Simulation summary

W3VO8 (space group Cmmm, #65); GGA-PBE (remark: doubtful); formation energy per atom: -2.0 eV atom⁻¹
ErNi3P2 (space group P6/mmm, #191); GGA-PBE; cell parameter a: 5.170 angstrom; c lattice constant: 3.498 angstrom
HgIn (space group R-3m); GGA-PBE; cell parameter a: 3.683 angstrom; c lattice constant: 13.96 angstrom; crystal density: 9.579 g/cm^3; average nearest-neighbour interatomic distance: 3.153 angstrom; minimum distance from In to its nearest neighbors: 3.153 angstrom; first-shell In bond distance (max.): 3.153 angstrom; vs expt.: a = 3.576, c = 13.068 Å (diffraction)
t-barium tetrafluorostannate, ε_[110] = +3%, uniaxial; LDA; calculated bandgap: 3.3 eV
Zr2CN (space group C2/m, #12), ε_biax = +2.4% in the (001) plane; GGA-PBE; first-shell Zr bond distance (max.): 2.413 angstrom; ε_zz (z normal to the (001) plane): -1.159 %
InSe, sheet, -1% biaxial strain in its plane; PET-OMat-S (machine-learned potential); softest optical mode frequency at q = 0 (negative if unstable): 28.17 1/cm
LuAu3Al7 (space group R-3c, #167), ε_[11-20] = +1%, uniaxial; GGA-PBE; cell volume per atom: 18 Å³ per atom; vs expt.: unstrained LuAu3Al7 (R-3c): volume 17.52 Å³/atom (diffraction)
Cr3Si (space group Pm-3n), -1.2% biaxial strain in the (111) plane; LAK; average DOS within approximately ±0.2 eV of the Fermi level: 0.645 states/eV per atom; strain-induced change in total energy: 5.750 meV per atom; avg. in-plane stress (+ = tension): -6.436 GPa
Mg2Zn2Se3Te (space group P3m1, #156), fixed Mg2Cd2Se3Te cell; GGA-PBE; average nearest-neighbour interatomic distance: 2.652 angstrom; ⟨d⟩ from the Zn site to its 4 NNs: 2.660 angstrom
InSc3N4 (space group P-6m2, #187); SevenNet-l3i5 (machine-learned potential); cell volume per atom: 14 Å³ per atom
BaCaTi2O6 (space group P4/mmm), +1.2% biaxial strain in the (110) plane; LDA; ε_zz (z normal to the (110) plane): -0.763 %
HfZrSn2Te8, sheet, +0.75% biaxial strain in its plane; PET-OMat-S (machine-learned potential); strain-induced change in total energy: 0.764 meV per atom; average in-plane stress σ_2D (+ tensile, − compressive): 0.334 N/m
Mn6Hg2CN (space group P4/mmm); revPBE; calculated bandgap: 0.0 eV
Al2AsSb (space group R3m); PBE+D3(BJ) (remark: without LO-TO splitting); highest optical phonon frequency at Γ: 362 1/cm
YTaO4 (yttrium tantalate) (space group Cmmm, #65); WC; softest optical mode frequency at q = 0 (negative if unstable): -112.5 1/cm
Ga4SeS3 (space group Pm, #6); PET-OMat-S (machine-learned potential); softest optical mode frequency at q = 0 (negative if unstable): 58.24 1/cm
PdBrI (space group R3m, #160), fixed NiBrI cell; rev-vdW-DF2; calculated bandgap: 0.0 eV
Sc4S3Se3, sheet; SCAN; electron affinity: 5.0 eV
InAl2Sb3 (space group Imm2, #44); GGA-PBEsol; calculated smallest valence-to-conduction band gap at the same k-point: 0.612 eV
Ga3PAs2 (space group Imm2, #44), under +3.38% shear between [010] and [100]; SevenNet-l3i5 (machine-learned potential); strain-induced change in total energy: 1.849 meV per atom; tangential stress: 0.780 GPa
B2 AuZn (space group Pm-3m); GGA-PBE; average DOS within approximately ±0.2 eV of the Fermi level: 0.239 states/eV per atom; average Fermi velocity: 14.82 10⁵ m/s
cubic perovskite europium titanate, ε_biax = -2.4% in the (110) plane; SevenNet-0 (machine-learned potential); strain-induced change in total energy: 15.23 meV per atom; avg. in-plane stress (+ = tension): -8.627 GPa
Na5LiF6 (space group C2/m), -0.5% uniaxial strain along [100]; HSE06@PBE; calculated bandgap: 8.5 eV
AgCl (silver chloride) (space group F-43m, #216), uniaxially strained by +3% along [110], zero transverse strain; GGA-PBE; average nearest-neighbour interatomic distance: 2.643 angstrom; minimum distance from Ag to its nearest neighbors: 2.643 angstrom; first-shell Ag bond distance (max.): 2.652 angstrom